DFT results

DFT-PBEsol run on N2 O3 Zr3 (Cmc21) finished: calculated largest gap near EF = 2.733 eV, calculated energy of the lowest unoccupied state relative to the highest occupied state = 2.733 eV
DFT-PBE run on hcp Tb (P63/mmc), (0001) surface, 5.8 Å film (remark: not the ground state) finished: density of states within about 0.2 eV of the Fermi energy = 5.596 states/eV per atom, spin polarization near EF = -66.92 %, highest spin magnetic moment among all atomic sites = 5.813 μB
optB88-vdW run on Nb1 S4 Sn1 (P-3m1), Al_{Sn} center, site fraction 1/4 finished: density of states within about 0.4 eV of the Fermi energy = 0.463 states/eV per atom
PBE+D3(BJ) run on Pt1 Se4 Sn1 (P2/m) finished: heat of formation = -0.39 eV per atom
DFT-PBEsol run on PbSnS2 (R-3m), (10-10) surface, 8.3 Å film finished: electron affinity χ = 4.17 eV
DFT-r2SCAN run on Li3 Pb1 (Fm-3m) finished: density of states within about 0.4 eV of the Fermi energy = 0.319 states/eV per atom
TPSS run on B1 Mg1 O3 Rb1 (P63/mmc), Si_{B} center, site fraction 1/6 finished: total magnetization of the cell = 1 μB, highest spin magnetic moment among all atomic sites = 0.237 μB
DFT (LDA) run on ilmenite CdSnO3 (R-3), neutral V_{Sn} center, 30-atom cell, μi = μi(pure element) (remark: doubtful: it includes the strain energy of another functional's geometry) finished: ΔEf = 11.39 eV
PBE+D3(BJ) run on tetragonal BaSnF4, two-dimensional structure, 2-layer-thick film finished: mean distance to the closest neighbouring atom = 2.346 angstrom, separation of the outermost nuclei along the surface normal = 19.06 angstrom
DFT (LDA) run on TiIrO4 (Cmmm) finished: cell parameter a = 6.352 angstrom, unit-cell parameter b = 6.383 angstrom, c = 3.037 angstrom
PBE+D3(BJ) run on Ge1 N4 Si2 (Pm), neutral V_{Si} center (site 4 of 4), calculated in a cell of 28 atoms (remark: doubtful) finished: total magnetization of the cell = 0.367 μB, highest spin magnetic moment among all atomic sites = 0.082 μB
DFT (LDA) run on α-SnO, two-dimensional structure, 3-layer-thick film finished: ionization potential (IP) = 4.43 eV; vs measured: SnO (P4/nmm): ionisation energy 4.65 eV (film, p-type, measured in air, photoelectron spectroscopy in air)
DFT-PBE run on ordered Cd0.75Zn0.25S (P-43m) finished: calculated largest gap near EF = 1.638 eV, calculated energy of the lowest unoccupied state relative to the highest occupied state = 1.638 eV
MACE-MPA-0 (machine-learned potential) run on Ir2PdNiSi3Ge (Pm) finished: heat of formation = -0.52 eV per atom
EAM (force field) run on (11-20)-oriented Co1 Fe1 surface (P-6m2), 6.1-Å-thick slab finished: surface energy γ = 2.02 J/m^2
DFT-PBEsol run on F1 K1 Nb4 O5 (P4/mmm) finished: density of states within about 0.4 eV of the Fermi energy = 0.236 states/eV per atom
DFT-PBE run on Ge16 Sb2 Si15 Sn3 (Cm), close dopant pair finished: E(pair) − E(isolated defects) = 0.063 eV
SevenNet-l3i5 (machine-learned potential) run on (0 0 1)-oriented MnP-type NiSi surface, 11.3-Å-thick slab finished: surface energy γ = 1.69 J/m^2
revPBE run on fcc Ir finished: cell volume per atom = 14.6 A^3/atom; vs measured: volume 14.15 Å³/atom (diffraction)
rSCAN run on (1 1 0)-oriented rock salt InP surface (Fm-3m), 5.8-Å-thick slab (remark: doubtful: it includes the strain energy of another functional's geometry) finished: surface energy γ = 0.82 J/m^2; vs measured: InP (F-43m): surface energy 0.86 J/m² ((110) face, fracture surface energy)
DFT-PBEsol run on ordered Hf0.25Ti0.75Si2 (C2), As_{Si} center (next to 2 Si and 4 Ti), site fraction 1/24 finished: substitution energy E_sub = 0.67 eV
DFT-PBEsol run on ordered Sn0.25Si0.75O2 (Immm) finished: calculated largest gap near EF = 3.560 eV, calculated energy of the lowest unoccupied state relative to the highest occupied state = 3.560 eV
DFT-PBE run on (0 1 0)-oriented C1 N2 Nb1 Ta2 surface (Amm2), 18.5-Å-thick slab finished: electron work function = 4.46 eV
HSEsol run on ordered ThSe1.5S1.5 (Pm) (remark: doubtful: it includes the strain energy of another functional's geometry) finished: enthalpy of mixing ΔH_mix from the P21/m end members ThSe3 and ThS3 = 14.19 meV atom⁻¹